First-principles data

DFT-r2SCAN gives Y2HfScZn12 (P-6m2) an E_f of -0.3 eV per atom.
GAM gives Ga2STe2 (R-3m) an average DOS within approximately ±0.2 eV of the Fermi level of 0.372 states/eV per atom.
DFT-r2SCAN predicts that monoclinic Ga2ScAl3N4P2 (Cm, No. 8) (ε_biax = -1% in the (001) plane) has a mean atomic volume of 14 Å3/atom.
SCAN+rVV10 gives trigonal Hf4SnS4Se6 (P3m1, No. 156) (uniaxial strain ∥ [1-100]: +2%) a computed VBM–CBM gap of 0.6 eV.
rev-vdW-DF2 predicts that LiFeI4 (P2/m) (spins alternating (001) planes) (remark: doubtful: a label or description may not fit the structure that was computed) has a magnetic moment per atom of 0.0 μB/atom.
Measurements on unstrained SiS2 (Ibam) find a volume of 24.65 Å³/atom (diffraction). PBEsol+D3 predicts that orthorhombic SiS2 (ε_biax = -4.5% in the (010) plane) (remark: doubtful: it relaxed to a cell whose proportions differ from the given one's by over 8%) has a mean atomic volume of 22 Å3/atom.
SevenNet-0 (machine-learned potential) gives tetragonal K2CN2 (I4/mmm, No. 139) a stiffness matrix element C11 of 20.93 GPa, a stiffness matrix element C12 of 28.99 GPa, a stiffness matrix element C13 of 14.16 GPa, a stiffness matrix element C33 of 21.31 GPa and a stiffness matrix element C44 of -2.17 GPa.
DFT-PBEsol predicts that PdNi2BiIn6 (Pm) has an E_f of -0.1 eV per atom.
PET-MAD-S 1.6 (machine-learned potential) predicts that monoclinic Bi3SbS3 (P2_1/m, No. 11) (ε_biax = -2% in the (100) plane) has an elastic strain energy of 5.578 meV per atom and an average of the two in-plane principal stresses (tension taken as positive) of -1.471 GPa.
DFT-PBEsol gives Fe6AlGaB (P-6) (no spin) a mean atomic volume of 10 Å3/atom.
PET-MAD-S 1.6 (machine-learned potential) gives tetragonal Pb3Hg2S3Te2 (I-4m2, No. 119) an E_f of -0.3 eV per atom.
BEEF-vdW gives orthorhombic Au3Sn (Pmmn, No. 59) an E_f of -0.1 eV per atom.